crystal; space group; case; theory; remark; result; experiment
Pd3Ca4C12; P-3m1; -; DFT (r2SCAN); -; cell volume per atom 13.8 Å³ per atom; -
Mo3BaO10; P21/c; -; DFT (r2SCAN); -; cell volume per atom 13.9 Å³ per atom; -
Ir2NiGe6; P4/mbm; (001)-oriented surface; RPA, on RPBE's structures; -; adsorption energy of CO in the random phase approximation -1.03 eV; -
Ni2Fe3Mn3Zr4; Amm2; -; DFT (r2SCAN); -; "density 7.37 g/cc; formation energy with respect to competing phases 4 meV atom⁻¹; cohesive energy of the solid 4.90 eV atom⁻¹; DOS(E_F) 0.42 per eV per atom"; -
La3Ga2O2Br; I-4m2; -; r²SCAN+rVV10; -; E_form -2.24 eV atom⁻¹; -
CuNi5Ge2; I4/mmm; -; DFT (r2SCAN); -; "modulus of rigidity 90 GPa; modulus of elasticity 236 GPa"; -
WTiB2; Amm2; -; DFT (r2SCAN); -; cell volume per atom 10.2 Å³ per atom; -
BeSiB2P4; I-4; (116)-oriented surface; DFT (r2SCAN); may be polar; γ_surf 1.59 J m-2; -
Sc2Zn2O5; R3m; -; the study of doping limits (r²SCAN, against HSE06's band edges); -; "upper limit of the Fermi level under n-type doping, measured down from the CBM 2.00 eV; lowest Fermi level attainable by p-type doping, referenced to the VBM 1.71 eV"; -
Fe8LaCa3As8; P4/mmm; (001)-oriented surface, slab: large; learned potential, on a structure that it relaxed and DFT didn't; -; "H adsorption energy from a machine-learned potential (geometry optimized with that potential, not DFT) 0.41 eV; CO adsorption energy from a machine learning potential (structure relaxed with that potential, not DFT) -0.40 eV; E_ads(H) − E_ads(CO) (ML potential energies and geometry, not DFT-relaxed) 0.81 eV"; -
NiMgTb4; F-43m; -; DFT (r2SCAN); -; "modulus of rigidity 22 GPa; modulus of elasticity 58 GPa"; -
Co2ZnF6; P42/mnm; (110)-oriented surface; DFT (r2SCAN); -; valence band maximum below the vacuum level 6.08 eV; -
NaGaTe2; I-42d; (101) surface, against: water; r²SCAN+rVV10; from the mean of two faces 0.3 eV apart; "semi-local DFT ionization potential (IP) 5.34 eV; semilocal EA 3.37 eV"; -
TiPt5Si; Cmcm; -; DFT (r2SCAN); -; cell volume per atom 15.0 Å³ per atom; -
Ga2Te3; C2221; Si dopant on a Ga site (Si_Ga); the study of a defect (r²SCAN+rVV10, against HSE06's band edges); -; defect formation energy E_f (E_F at midgap, most favorable chemical potentials) 0.52 eV; -
TaZr4C5; I4/m; -; DFT (r2SCAN); -; net spin moment 0.00 μB/atom; -
ZrZnGa2; P42/mmc; (111) surface; DFT (r2SCAN); -; γ_surf 1.48 J m-2; -
Bi13Tm3O24; R3; -; DFT (r2SCAN); -; cell volume per atom 17.1 Å³ per atom; -
Lu2MnSi4; Amm2; -; DFT (r2SCAN); -; net spin moment 0.00 μB/atom; -
TiSn4O10; P-1; -; DFT (r2SCAN); -; cell volume per atom 11.8 Å³ per atom; -
IrSi23O47F; Amm2; -; r²SCAN0; -; net spin moment 0.00 μB/atom; -
Ta2W2As; Imm2; -; DFT (r2SCAN); -; cell volume per atom 16.9 Å³ per atom; -
AgGeF5; C2/c; -; DFT (r2SCAN); -; "modulus of rigidity 12 GPa; modulus of elasticity 32 GPa"; -
CaB2F8; I41/acd; -; hybrid DFT (HSE06); -; theoretical bandgap 10.76 eV; -
RbZn2VMoO8; P-1; -; DFT (r2SCAN); -; "modulus of rigidity 23 GPa; modulus of elasticity 55 GPa"; -
ε1-Cu3Ge; -; (001)-oriented surface, slab: large; DFT (r2SCAN); -; "r²SCAN adsorption energy of H -0.31 eV; r²SCAN adsorption energy of CH3 0.73 eV; E_ads(H) − E_ads(CH3) (r²SCAN) -1.04 eV"; -
InBiSrBaO6; Pc; (100)-oriented surface; DFT (r2SCAN); -; γ_surf 1.19 J m-2; -
TiVB2C; R3m; -; DFT (r2SCAN); -; "density 5.07 g/cc; formation energy with respect to competing phases 57 meV atom⁻¹; cohesive energy of the solid 6.73 eV atom⁻¹; DOS(E_F) 0.28 per eV per atom"; -
VCu3O4; I-42m; -; r²SCAN+rVV10; -; net spin moment 0.00 μB/atom; -
Ti2Hf5Sc2N10; C2/m; -; DFT (r2SCAN); -; cell volume per atom 11.6 Å³ per atom; -
Li2In5As3Te4; I-4m2; (001) surface; r²SCAN+rVV10; -; "semilocal EA 3.52 eV; semi-local DFT ionization potential (IP) 4.34 eV"; -
CrTaO4; Pbcn; -; DFT (r2SCAN); -; "modulus of rigidity 126 GPa; modulus of elasticity 326 GPa"; CrTaO4 (alloy, P42/mnm): shear modulus = 107 GPa, Young's modulus = 268 GPa